Simulation summary

PET-OMAD-S (machine-learned potential) predicts that SrBaNBr (P2/m) has an atomic volume of 26 Å3/atom.

GFN1-xTB (tight binding) predicts that BN (P-6m2) (remark: doubtful) has an effective mass of electrons of 1.53 mₑ.

r²SCAN gives Ta3HfC4 (P4/mmm) (remark: without LO-TO splitting) an ω_max(Γ) of 636 cm^-1.

r²SCAN gives PbGaGeH (P3m1) an atomic volume of 19 Å3/atom.

PBEsol gives PtAg (P4/mmm) (remark: doubtful: the cell and its end members may not have kept one structure) an alloy formation energy referenced to the Fm-3m phases of platinum and silver of 61.86 meV/atom.

PET-OMAD-S (machine-learned potential) predicts that Al2NP (R-3m) (remark: without LO-TO splitting) has an ω_max(Γ) of 494 cm^-1.

optB88-vdW predicts that ZrTi2C3 (P-3m1) has an atomic volume of 11 Å3/atom.

AM05 gives CdSe (Fm-3m) an atomic volume of 23 Å3/atom. Experiment gives CdSe (P63mc) a volume of 28.05 Å³/atom (diffraction).

PBEsol predicts that NaZnAs (P4/nmm) has an atomic volume of 20 Å3/atom.

PBEsol predicts that B2 CsCl has an atomic volume of 34 Å3/atom. In experiments on it, the volume is 34.84 Å³/atom (diffraction).

PBE+D3(BJ) gives Mg2SiS4 (Fd-3m) a calculated band-gap energy of 1.2 eV.

HSE06@PBE predicts that HfSiC2 (R3m) (-1% uniaxial strain along [0001]) has a calculated band-gap energy of 2.1 eV.

HSE06@PBE predicts that B3 ZnO (at p = 2 GPa) has a calculated minimum direct energy gap of 2.480 eV. When ZnO (zinc blende, F-43m) at ambient pressure is measured, the band gap is 3.27 eV.

PBE predicts that TiCl2 (Fm-3m) has an atomic volume of 20 Å3/atom.

PBE predicts that AlB2-type TiB2 (P6/mmm) (at 2.5 GPa) has a calculated band-gap energy of 0.0 eV. When TiB2 (P6/mmm) at ambient pressure is measured, the band gap is 0 eV (a metal, no gap).

r²SCAN predicts that Al3GaN4 (P3m1) has an atomic volume of 11 Å3/atom.